Calculated properties

SnGe4Se4Te (R3m, no. 160) (-1.5% biaxial strain in the (0001) plane) was studied in DFT-r2SCAN, where its volume equals 25.5 Å³ per atom.
Y2ZnGeO6 (R3) was studied in SevenNet-0 (machine-learned potential), where its volume equals 11.9 Å³ per atom.
rock salt VC was studied in DFT-HSE06, where its volume equals 8.7 Å³ per atom. Experimentally, it has a volume of 9.14 Å³/atom (diffraction).
Within DFT-PBEsol, Cu2CoBr4 (I-42m, no. 121) is found to have a volume of 23.9 Å³ per atom.
Within rMS-RPBEl, Sc2IrPd (P4/mmm, no. 123) is found to have a volume of 17.4 Å³ per atom.
Ag2Al2STe3 (C2, no. 5) (at 1.5 GPa) was studied in DFT-HSE06, where its volume equals 27.4 Å³ per atom.
Sc2HfPt2 (P-3m1) was studied in SCAN, where its volume equals 20.0 Å³ per atom.
LaAuGa2 (R-3m, no. 166) (-3% biaxial strain in the (0001) plane) was studied in AM05, where its volume equals 20.9 Å³ per atom.
Within DFT-r2SCAN, ZrRhAl2 (Cmcm, no. 63) is found to have a volume of 16.8 Å³ per atom.
Zn3S2Se (Pmn21, no. 31) was studied in Stillinger-Weber (force field), where its volume equals 20.9 Å³ per atom.
B3N2P (I-4m2) was studied in PET-MAD-S 1.6 (machine-learned potential), where its volume equals 7.6 Å³ per atom.
SnGeAs2Se2 (Pnna, no. 52) was studied in rVV10, where its volume equals 28.6 Å³ per atom.
Y3Zn2CdIn6 (C2/m) (-1% uniaxial strain along [010]) was studied in DFT-r2SCAN, where its volume equals 22.8 Å³ per atom.
BaAgSO (Pmmm, no. 47) was studied in DFT (LDA), where its volume equals 20.6 Å³ per atom.
PtSSe (P3m1, no. 156) (at 2 GPa) was studied in r2SCAN+D3(BJ), where its volume equals 18.6 Å³ per atom.
TiSnS2Se2 (P1, no. 1) was studied in r2SCAN+D3(BJ), where its volume equals 23.0 Å³ per atom.
Within DFT-PBEsol, SrCa3O4 (Pm-3m, no. 221) (+1% biaxial strain in the (001) plane) is found to have a volume of 14.8 Å³ per atom.
Within PET-OMat-S (machine-learned potential), Ga2InAs3 (P3m1, no. 156) is found to have a volume of 25.8 Å³ per atom.
Au2ZnGeS4 (I-42m, no. 121) was studied in DFT-PBEsol, where its volume equals 20.7 Å³ per atom.
Within DFT (LDA), BaS2 (I4/mcm, no. 140) is found to have a volume of 25.9 Å³ per atom. In experiments on BaS2 (C2/c), the volume is 29.04 Å³/atom (diffraction).
Within vdW-DF-cx, Cu2O (Pn-3m, no. 224) is found to have a volume of 12.9 Å³ per atom. When it is measured, the volume is 12.97 Å³/atom (diffraction).
MgScNi4 (F-43m, no. 216) was studied in DFT-r2SCAN, where its volume equals 13.0 Å³ per atom.
Within MACE-MPA-0 (machine-learned potential), In2GaAlP3As (Cm, no. 8) is found to have a volume of 24.3 Å³ per atom.
D03 Fe3Al (-1% biaxial strain in the (001) plane) was studied in HSE12s, where its volume equals 13.1 Å³ per atom.
Within DFT-PBEsol, Pd2Au7 (P-31m, no. 162) is found to have a volume of 16.4 Å³ per atom.
Nb3VW2 (P3m1, no. 156) was studied in DFT-r2SCAN, where its volume equals 16.4 Å³ per atom.
NbSi2C3 (P63mc, no. 186) was studied in MS-PBEl, where its volume equals 11.7 Å³ per atom.
Within r2SCAN+D4, CuMgZnAlTe4 (I-4, no. 82) is found to have a volume of 28.9 Å³ per atom.
Within DFT (LDA), InMoO4F (C2/m) (at 1.5 GPa) is found to have a volume of 14.5 Å³ per atom.
Within DFT (LDA), Mg4CdTe5 (R3m) is found to have a volume of 33.2 Å³ per atom.
In2GaAlP4 (Amm2, no. 38) was studied in DFT (LDA), where its volume equals 22.2 Å³ per atom.
Within DFT (LDA), LiMgAgTe2 (I-4m2, no. 119) is found to have a volume of 26.3 Å³ per atom.